Li2Ba6Pb3(P4O13)2(P2O7)2 (P-1): calculated and measured properties

Volume. Calculations give 14.36 Å³/atom with r2SCAN. In the lab it is 14.18 Å³/atom (293 K, diffraction).